Benchmark for SbPOCl8 (Pnma)

Volume: calculated: r²SCAN+D3(BJ) 26.14 Å³/atom; rVV10 25.85 Å³/atom; rev-vdW-DF2 26.47 Å³/atom; PET-OMat-S+D3(BJ) (machine-learned potential) 26.56 Å³/atom; HSE06+D3(BJ) 25.88 Å³/atom | measured: 26.86 Å³/atom (diffraction)